| Formula | Space group | Case | Functional | Remark | Result | measured |
|---|---|---|---|---|---|---|
| OY2 | P-3m1 | - | r²SCAN | - | elastic tensor component C13 50.43 GPa; elastic tensor component C33 148.7 GPa; elastic tensor component C44 22.76 GPa; Poisson's ratio (Voigt–Reuss–Hill average) 0.303; longitudinal sound speed in the polycrystalline material 5.126 km s⁻¹; transverse wave speed cT in a polycrystalline solid 2.725 km s⁻¹ | - |
| CuGaPdPt | P4mm | - | r²SCAN | - | elastic tensor component C13 171.1 GPa; elastic tensor component C33 204.2 GPa; elastic tensor component C44 82.18 GPa; Poisson's ratio (Voigt–Reuss–Hill average) 0.367; longitudinal sound speed in the polycrystalline material 4.457 km s⁻¹; transverse wave speed cT in a polycrystalline solid 2.042 km s⁻¹ | - |
| In2Al2PSb3 | P-4m2 | - | N12 | - | elastic tensor component C13 40.26 GPa; elastic tensor component C33 81.76 GPa; elastic tensor component C44 37.22 GPa; Poisson's ratio (Voigt–Reuss–Hill average) 0.269; theoretical Vickers hardness (Hv, empirical model) 4.436 GPa; longitudinal sound speed in the polycrystalline material 4.377 km s⁻¹ | - |
| Be2HgTe5Zn2 | I-4m2 | - | PBEsol | - | elastic tensor component C13 41.15 GPa; elastic tensor component C33 78.52 GPa; elastic tensor component C44 31.63 GPa; Poisson's ratio (Voigt–Reuss–Hill average) 0.292; longitudinal sound speed in the polycrystalline material 3.747 km s⁻¹; transverse wave speed cT in a polycrystalline solid 2.032 km s⁻¹ | - |
| CaMnP2V | I-4m2 | - | r²SCAN | doubtful | elastic tensor component C13 35.08 GPa; elastic tensor component C33 69.65 GPa; elastic tensor component C44 17.59 GPa; maximum site-projected spin moment 3.447 μB; mL (most magnetic element) 0.017 μB; Poisson's ratio (Voigt–Reuss–Hill average) 0.287 | - |
| Mn3Pt5 | P4/mmm | - | PBEsol | not the ground state | elastic tensor component C13 176.3 GPa; elastic tensor component C33 270.7 GPa; elastic tensor component C44 96.05 GPa; maximum site-projected spin moment 3.586 μB; Poisson's ratio (Voigt–Reuss–Hill average) 0.343; longitudinal sound speed in the polycrystalline material 4.229 km s⁻¹ | - |
| EuNi2Ga | P63/mmc | - | HSE06 | - | elastic tensor component C13 26.99 GPa; elastic tensor component C33 84.42 GPa; elastic tensor component C44 13.90 GPa; maximum site-projected spin moment 6.936 μB; Poisson's ratio (Voigt–Reuss–Hill average) 0.326; longitudinal sound speed in the polycrystalline material 3.679 km s⁻¹ | - |
| InO3Sc | R-3 | - | PBEsol | - | elastic tensor component C13 77.13 GPa; elastic tensor component C33 189.3 GPa; elastic tensor component C44 47.29 GPa; Poisson's ratio (Voigt–Reuss–Hill average) 0.306; longitudinal sound speed in the polycrystalline material 6.487 km s⁻¹; transverse wave speed cT in a polycrystalline solid 3.432 km s⁻¹ | - |
| Co2MnNi | P4/mmm | - | PBEsol | not the ground state; doubtful | elastic tensor component C13 211.4 GPa; elastic tensor component C33 412.6 GPa; elastic tensor component C44 195.4 GPa; Poisson's ratio (Voigt–Reuss–Hill average) 0.271; longitudinal sound speed in the polycrystalline material 7.077 km s⁻¹; transverse wave speed cT in a polycrystalline solid 3.969 km s⁻¹ | - |
| ZrRuIr2 | P4/mmm | - | PBEsol | - | elastic tensor component C13 224.2 GPa; elastic tensor component C33 412.9 GPa; elastic tensor component C44 194.0 GPa; Poisson's ratio (Voigt–Reuss–Hill average) 0.287; longitudinal sound speed in the polycrystalline material 5.457 km s⁻¹; transverse wave speed cT in a polycrystalline solid 2.982 km s⁻¹ | - |
| NiRuSi | P4/nmm | on the lattice of PtNiSi | r²SCAN | - | elastic tensor component C13 150.4 GPa; elastic tensor component C33 372.6 GPa; elastic tensor component C44 105.2 GPa; maximum site-projected spin moment 1.219 μB; Poisson's ratio (Voigt–Reuss–Hill average) 0.319 | - |
| ZrNbCoSi2 | I-4m2 | - | r²SCAN | - | elastic tensor component C13 115.6 GPa; elastic tensor component C33 285.3 GPa; elastic tensor component C44 54.86 GPa; maximum site-projected spin moment 1.549 μB; Poisson's ratio (Voigt–Reuss–Hill average) 0.328; longitudinal sound speed in the polycrystalline material 6.245 km s⁻¹ | - |
| platinum | R-3m | - | PBEsol | - | elastic tensor component C13 222.7 GPa; elastic tensor component C33 375.7 GPa; elastic tensor component C44 32.82 GPa; Poisson's ratio (Voigt–Reuss–Hill average) 0.403; longitudinal sound speed in the polycrystalline material 4.120 km s⁻¹; transverse wave speed cT in a polycrystalline solid 1.664 km s⁻¹ | Pt (Fm-3m): Poisson's ratio 0.39 (298 K); Pt (fcc, Fm-3m): transverse speed of sound 1690 m/s; Pt (phase not stated): longitudinal speed of sound 3960 m/s (from measured elastic properties) |
| AlIr4Mn2Tl | P4/mmm | - | rVV10 | not the ground state | elastic tensor component C13 156.3 GPa; elastic tensor component C33 275.4 GPa; elastic tensor component C44 80.50 GPa; maximum site-projected spin moment 3.727 μB; mL (most magnetic element) 0.083 μB; Poisson's ratio (Voigt–Reuss–Hill average) 0.312 | - |
| Be2SSe4Zn3 | I-4m2 | - | PBEsol | - | elastic tensor component C13 57.52 GPa; elastic tensor component C33 108.6 GPa; elastic tensor component C44 46.43 GPa; Poisson's ratio (Voigt–Reuss–Hill average) 0.287; longitudinal sound speed in the polycrystalline material 5.050 km s⁻¹; transverse wave speed cT in a polycrystalline solid 2.758 km s⁻¹ | - |
| CrNi9Rh2 | P4/mmm | - | PBEsol | - | elastic tensor component C13 192.0 GPa; elastic tensor component C33 320.3 GPa; elastic tensor component C44 147.3 GPa; maximum site-projected spin moment 1.528 μB; Poisson's ratio (Voigt–Reuss–Hill average) 0.304; longitudinal sound speed in the polycrystalline material 6.194 km s⁻¹ | - |
| AsGa5Sb4 | I-4 | - | r²SCAN | - | elastic tensor component C13 39.59 GPa; elastic tensor component C33 91.59 GPa; elastic tensor component C44 45.94 GPa; Poisson's ratio (Voigt–Reuss–Hill average) 0.236; theoretical Vickers hardness (Hv, empirical model) 5.546 GPa; longitudinal sound speed in the polycrystalline material 4.398 km s⁻¹ | - |
| Fe4GaPt4 | I4/mmm | - | PBEsol | - | elastic tensor component C13 181.8 GPa; elastic tensor component C33 276.6 GPa; elastic tensor component C44 106.1 GPa; maximum site-projected spin moment 2.736 μB; Poisson's ratio (Voigt–Reuss–Hill average) 0.349; longitudinal sound speed in the polycrystalline material 4.607 km s⁻¹ | - |
| Cr3HfN2 | P4mm | - | PBEsol | doubtful | elastic tensor component C13 105.5 GPa; elastic tensor component C33 492.9 GPa; elastic tensor component C44 108.9 GPa; maximum site-projected spin moment 2.139 μB; Poisson's ratio (Voigt–Reuss–Hill average) 0.236; longitudinal sound speed in the polycrystalline material 6.829 km s⁻¹ | - |
| TiPd2In | P4/mmm | - | r²SCAN | - | elastic tensor component C13 115.8 GPa; elastic tensor component C33 169.1 GPa; elastic tensor component C44 49.63 GPa; Poisson's ratio (Voigt–Reuss–Hill average) 0.374 | - |
| AgCd2InS4 | I-42m | - | PBEsol | - | elastic tensor component C13 55.82 GPa; elastic tensor component C33 74.53 GPa; elastic tensor component C44 24.47 GPa; Poisson's ratio (Voigt–Reuss–Hill average) 0.376; longitudinal sound speed in the polycrystalline material 4.150 km s⁻¹; transverse wave speed cT in a polycrystalline solid 1.848 km s⁻¹ | - |
| SiSn | I-4 | - | PBEsol | - | elastic tensor component C13 44.05 GPa; elastic tensor component C33 100.9 GPa; elastic tensor component C44 47.22 GPa; Poisson's ratio (Voigt–Reuss–Hill average) 0.247; theoretical Vickers hardness (Hv, empirical model) 5.773 GPa; longitudinal sound speed in the polycrystalline material 4.975 km s⁻¹ | - |
| ScSe | P63/mmc | - | PBEsol | - | elastic tensor component C13 80.19 GPa; elastic tensor component C33 153.5 GPa; elastic tensor component C44 81.93 GPa; Poisson's ratio (Voigt–Reuss–Hill average) 0.263; longitudinal sound speed in the polycrystalline material 5.546 km s⁻¹; transverse wave speed cT in a polycrystalline solid 3.145 km s⁻¹ | - |
| CdMgSeTe | R3m | - | PBEsol | - | elastic tensor component C13 28.73 GPa; elastic tensor component C33 66.06 GPa; elastic tensor component C44 11.68 GPa; Poisson's ratio (Voigt–Reuss–Hill average) 0.353; longitudinal sound speed in the polycrystalline material 3.608 km s⁻¹; transverse wave speed cT in a polycrystalline solid 1.721 km s⁻¹ | - |
| FeIr8 | I4/mmm | - | PBEsol | - | elastic tensor component C13 236.8 GPa; elastic tensor component C33 589.0 GPa; elastic tensor component C44 268.3 GPa; maximum site-projected spin moment 2.059 μB; Poisson's ratio (Voigt–Reuss–Hill average) 0.236; longitudinal sound speed in the polycrystalline material 5.541 km s⁻¹ | - |
| OSmSn | P4/nmm | on the lattice of LuSnO | PBEsol | - | elastic tensor component C13 73.92 GPa; elastic tensor component C33 141.3 GPa; elastic tensor component C44 35.92 GPa; maximum site-projected spin moment 5.011 μB; Poisson's ratio (Voigt–Reuss–Hill average) 0.330; longitudinal sound speed in the polycrystalline material 4.164 km s⁻¹ | - |
| Ag3Gd3GeSi2 | P-62m | - | r²SCAN | - | elastic tensor component C13 65.97 GPa; elastic tensor component C33 154.4 GPa; elastic tensor component C44 66.80 GPa; maximum site-projected spin moment 7.053 μB; Poisson's ratio (Voigt–Reuss–Hill average) 0.251; longitudinal sound speed in the polycrystalline material 4.405 km s⁻¹ | - |
| Sc2YS | R-3m | - | HSE06 | - | elastic tensor component C13 33.81 GPa; elastic tensor component C33 138.2 GPa; elastic tensor component C44 22.92 GPa; Poisson's ratio (Voigt–Reuss–Hill average) 0.292; longitudinal sound speed in the polycrystalline material 5.325 km s⁻¹; transverse wave speed cT in a polycrystalline solid 2.886 km s⁻¹ | - |
| Br2SSr2 | R-3m | - | r²SCAN+rVV10 | - | elastic tensor component C13 11.53 GPa; elastic tensor component C33 24.66 GPa; elastic tensor component C44 7.59 GPa; Poisson's ratio (Voigt–Reuss–Hill average) 0.271 | - |
| Ag3S3TeV | R3m | - | PBEsol | - | elastic tensor component C13 21.50 GPa; elastic tensor component C33 30.45 GPa; elastic tensor component C44 15.21 GPa; Poisson's ratio (Voigt–Reuss–Hill average) 0.316; longitudinal sound speed in the polycrystalline material 3.007 km s⁻¹; transverse wave speed cT in a polycrystalline solid 1.560 km s⁻¹ | - |
| AsGa3In3P5 | P3m1 | - | PBEsol | - | elastic tensor component C13 38.36 GPa; elastic tensor component C33 144.4 GPa; elastic tensor component C44 33.95 GPa; Poisson's ratio (Voigt–Reuss–Hill average) 0.271; theoretical Vickers hardness (Hv, empirical model) 5.825 GPa; longitudinal sound speed in the polycrystalline material 5.119 km s⁻¹ | - |